thortveitite-type Lu2Si2O7
functional: Boltzmann equation in r2SCAN
wave-like tunneling fraction of the lattice thermal conductivity at 300 K from the Boltzmann transport equation with r2SCAN: 2.43 %
max/min LTC anisotropy at 300 K (DFT-r2SCAN + BTE): 1.59
r2SCAN BTE phonon thermal conductivity κph in the direction of poorest heat conduction at 300 K: 7.07 W/mK
mean relative phonon linewidth at 300 K (r2SCAN): 1.6 %
isotropic average of the lattice thermal conductivity tensor at 300 K (Boltzmann transport, r2SCAN meta-GGA): 9.22 W/mK
measured: thermal conductivity 8.7 W/(m K) (polycrystal, 295 K, steady-state thermoreflectance)

double perovskite Ba2InTaO6
functional: Boltzmann equation in r2SCAN
wave-like tunneling fraction of the lattice thermal conductivity at 300 K from the Boltzmann transport equation with r2SCAN: 5.70 %
max/min LTC anisotropy at 300 K (DFT-r2SCAN + BTE): 1.00
r2SCAN BTE phonon thermal conductivity κph in the direction of poorest heat conduction at 300 K: 6.64 W/mK
⟨Γ/ω⟩ (phonon BTE, r2SCAN, 300 K): 2.08 %
average κL (r2SCAN, 300 K): 6.64 W/mK

trigonal Mg2In2Se5 [P-3m1, no. 164]
functional: Boltzmann equation in r2SCAN+rVV10
wave-like tunneling fraction of the lattice thermal conductivity at 300 K from the Boltzmann transport equation with r2SCAN: 4.00 %
⟨Γ/ω⟩ (phonon BTE, r2SCAN, 300 K): 3.50 %

rhombohedral ordered Mg0.5Zn0.5TiO3 [R3, no. 146]
functional: Boltzmann equation in r2SCAN
wave-like tunneling fraction of the lattice thermal conductivity at 300 K from the Boltzmann transport equation with r2SCAN: 8.70 %
max/min LTC anisotropy at 300 K (DFT-r2SCAN + BTE): 1.12
lattice thermal conductivity along the least conductive direction at 300 K (r2SCAN): 5.87 W/mK
⟨Γ/ω⟩ (phonon BTE, r2SCAN, 300 K): 2.62 %
isotropic average of the lattice thermal conductivity tensor at 300 K (Boltzmann transport, r2SCAN meta-GGA): 6.33 W/mK

cubic Rb2MnCl6 [Fm-3m, no. 225]
functional: Boltzmann equation in r2SCAN
wave-like tunneling fraction of the lattice thermal conductivity at 300 K from the Boltzmann transport equation with r2SCAN: 14.33 %
⟨Γ/ω⟩ (phonon BTE, r2SCAN, 300 K): 6.11 %

monoclinic Mg2C3 [C2/m, no. 12]
functional: Boltzmann equation in r2SCAN
wave-like tunneling fraction of the lattice thermal conductivity at 300 K from the Boltzmann transport equation with r2SCAN: 2.03 %
max/min LTC anisotropy at 300 K (DFT-r2SCAN + BTE): 1.41
r2SCAN BTE phonon thermal conductivity κph in the direction of poorest heat conduction at 300 K: 12.46 W/mK
⟨Γ/ω⟩ (phonon BTE, r2SCAN, 300 K): 1.57 %
isotropic average of the lattice thermal conductivity tensor at 300 K (Boltzmann transport, r2SCAN meta-GGA): 14.30 W/mK
r2SCAN orientationally averaged lattice thermal conductivity κ_lat for 20 nm grains at 300 K: 6.92 W/mK

CdZnTeS [R3m]
functional: Boltzmann equation in r2SCAN+rVV10
wave-like tunneling fraction of the lattice thermal conductivity at 300 K from the Boltzmann transport equation with r2SCAN: 0.54 %
max/min LTC anisotropy at 300 K (DFT-r2SCAN + BTE): 1.41
r2SCAN BTE phonon thermal conductivity κph in the direction of poorest heat conduction at 300 K: 8.01 W/mK
⟨Γ/ω⟩ (phonon BTE, r2SCAN, 300 K): 1.06 %
isotropically averaged lattice contribution to the thermal conductivity at 300 K (vdW-corrected r2SCAN): 10.18 W/mK

hexagonal CaZnOS [P63mc, no. 186]
functional: Boltzmann equation in r2SCAN
wave-like tunneling fraction of the lattice thermal conductivity at 300 K from the Boltzmann transport equation with r2SCAN: 1.62 %
max/min LTC anisotropy at 300 K (DFT-r2SCAN + BTE): 1.27
r2SCAN BTE phonon thermal conductivity κph in the direction of poorest heat conduction at 300 K: 6.00 W/mK
⟨Γ/ω⟩ (phonon BTE, r2SCAN, 300 K): 1.71 %
isotropic average of the lattice thermal conductivity tensor at 300 K (Boltzmann transport, r2SCAN meta-GGA): 7.09 W/mK
r2SCAN orientationally averaged lattice thermal conductivity κ_lat for 20 nm grains at 300 K: 3.19 W/mK

monoclinic K2Sb4S7 [C2/c, no. 15]
functional: Boltzmann equation in r2SCAN+rVV10
wave-like tunneling fraction of the lattice thermal conductivity at 300 K from the Boltzmann transport equation with r2SCAN: 35.00 %
max/min LTC anisotropy at 300 K (DFT-r2SCAN + BTE): 1.69
r2SCAN BTE phonon thermal conductivity κph in the direction of poorest heat conduction at 300 K: 0.54 W/mK
⟨Γ/ω⟩ (phonon BTE, r2SCAN, 300 K): 4.88 %
isotropic average of the lattice thermal conductivity tensor at 300 K (Boltzmann transport, r2SCAN meta-GGA): 0.67 W/mK

tetragonal AgIn3Sb2Te2 [P-4m2, no. 115]
functional: Boltzmann equation in r2SCAN+rVV10
wave-like tunneling fraction of the lattice thermal conductivity at 300 K from the Boltzmann transport equation with r2SCAN: 2.98 %
mean relative phonon linewidth at 300 K (dispersion-corrected r2SCAN): 2.7 %

monoclinic Ba2CaUO6 [P21/c, no. 14]
functional: Boltzmann equation in r2SCAN
wave-like tunneling fraction of the lattice thermal conductivity at 300 K from the Boltzmann transport equation with r2SCAN: 23.26 %
max/min LTC anisotropy at 300 K (DFT-r2SCAN + BTE): 1.12
r2SCAN BTE phonon thermal conductivity κph in the direction of poorest heat conduction at 300 K: 1.47 W/mK
⟨Γ/ω⟩ (phonon BTE, r2SCAN, 300 K): 4.29 %
average κL (r2SCAN, 300 K): 1.56 W/mK

cubic ordered InSb0.75As0.25 [P-43m, no. 215]
functional: Boltzmann equation in r2SCAN+rVV10
wave-like tunneling fraction of the lattice thermal conductivity at 300 K from the Boltzmann transport equation with r2SCAN: 1.00 %
⟨Γ/ω⟩ (phonon BTE, r2SCAN, 300 K): 1.20 %